- CaZnF5 (C2/c, #15), Hg substituting for Zn (Hg_Zn), site fraction 1/4: AM05 density of states within about 0.4 eV of the Fermi level 0.743 states/eV per atom
- SrPo (strontium polonide) (Fm-3m, #225): hybrid DFT (HSE06) volume 40.1 Å³ per atom; vs measured: volume 39.23 Å³/atom (diffraction)
- hexagonal perovskite Ba5Nb4O15, Li substituting for Nb (Li_Nb) (3-fold site), site fraction 1/4: DFT (r2SCAN) calculated widest gap near the Fermi level 1.259 eV, calculated gap between filled and empty levels 0.000 eV; vs measured: undoped Ba5Nb4O15 (P-3m1): band gap 3.91 eV (powder, diffuse reflectance onset)
- Mg3RuO6 (R-3), Fe substituting for Ru (site 2 of 2), 1 in 4: DFT (r2SCAN) density of states within about 0.4 eV of the Fermi level 0.284 states/eV per atom, spin polarisation near the Fermi level 79.29 %, net spin moment of the cell 8 μB, largest spin moment on one atom 2.600 μB
- Pd5AuIn6 (0 0 1) surface (P2/m, #10), 20.9 Å slab: HSEsol work function 4.65 eV
- C15 TiCo2 (Fd-3m): DFT (PBEsol) density of states within about 0.4 eV of the Fermi level 1.394 states/eV per atom
- TiIrGe (11-20) surface (P-6m2, #187), 10.6 Å slab: DFT (r2SCAN) mean distance to the nearest neighbour 2.540 Å, distance between the film's outermost nuclei 9.036 Å, shortest distance between two atoms 2.412 Å
- IrO2 (Pa-3), Se substituting for Ir, 25% Se: hybrid DFT (HSE06) density of states within about 0.4 eV of the Fermi level 0.194 states/eV per atom
- TiPd2 (I4/mmm), Na substituting for Ti, 1 in 9: r2SCAN+SOC density of states within about 0.4 eV of the Fermi level 0.625 states/eV per atom
- Zr5Ge4 (P63/mcm), Nb substituting for Zr (8-fold site), 1 in 20: r2SCAN+SOC substitution energy 0.37 eV
- Mo2CrS2Se4 (P3m1, #156), Sb substituting for Se (Sb_Se) (site 2 of 4), site fraction 1/16: DFT-LDA (remark: doubtful) net spin moment of the cell 0.000 μB, largest spin moment on one atom 0.000 μB
- Hf2PtSe4TeS (Cm): HSE06+D3 (remark: doubtful: the cell and its end members may not have kept one structure) energy of mixing from Hf2PtSe4Te2 and Hf2PtSe4S2 in the Cm structure -21.55 meV/atom
- Ca2Pd4Ga3Sb (P-4m2, #115), neutral antisite Ca on the Pd sublattice (Ca_Pd) (site 1 of 3), 30 atoms per supercell, pure elements as reference: SG4 (remark: doubtful: it includes the strain energy of another functional's geometry) formation energy 1.72 eV
- Ba2GeSe4 (P2_1/m, #11), Fe substituting for Ge (Fe_Ge), site fraction 1/4: hybrid DFT (HSE06) (remark: doubtful: it includes the strain energy of another functional's geometry) substitution energy 0.59 eV
- BaAl2S4 (barium thioaluminate) (I422, #97), (1 0 0) face, 3.8 Å slab: r2SCAN+D4 electron affinity 2.57 eV
- SrPd2Ga (10-10) surface (P6_3/mmc, #194), 3.8 Å slab: DFT (r2SCAN) density of states within about 0.2 eV of the Fermi level 0.568 states/eV per atom
- LiSnS2 (10-10) surface (R-3m, #166), 8.7 Å slab: optPBE-vdW (remark: doubtful: it includes the strain energy of another functional's geometry) surface energy 0.44 J/m²
- Sc4IrCu2In (R-3m), (11-20) surface, 7.0 Å film: hybrid DFT (HSE06) work function 3.72 eV
- YAlSi2 (P-3m1, #164), neutral missing Si atom (V_Si) (4-fold site), 32 atoms per supercell, pure elements as reference: DFT (r2SCAN) (remark: doubtful) formation energy 1.64 eV
- Pb2CdSeTe2 (0 1 0) surface (Imm2, #44), 6.2 Å slab: PET-OMat-S (machine-learned potential) surface energy 0.06 J/m²
- 2H-cuprous aluminate, Te substituting for Cu (Te_Cu), site fraction 1/8: hybrid DFT (HSE06) (remark: doubtful) net spin moment of the cell 0.500 μB, largest spin moment on one atom 0.124 μB
- HfPtS3Se (Pm, #6): rVV10 hole mass (harmonic mean over directions) 0.901 m_e, shear modulus (Hill average) 21.83 GPa, Young's modulus (Hill average) 55.53 GPa, Poisson's ratio (Hill average) 0.272
- ZrGeO4 (zirconium germanate) (I4_1/a, #88), B substituting for Ge (B_Ge), site fraction 1/8: DSH calculated widest gap near the Fermi level 4.274 eV, calculated gap between filled and empty levels 1.238 eV, net spin moment of the cell 1 μB, largest spin moment on one atom 0.235 μB
- SnZrBr6 (R-3, #148): DFT (PBEsol) elastic constant C13 12.77 GPa, elastic constant C33 32.05 GPa, elastic constant C44 15.29 GPa, Poisson's ratio (Hill average) 0.246, longitudinal speed of sound in a polycrystal 2.615 km/s, transverse speed of sound in a polycrystal 1.517 km/s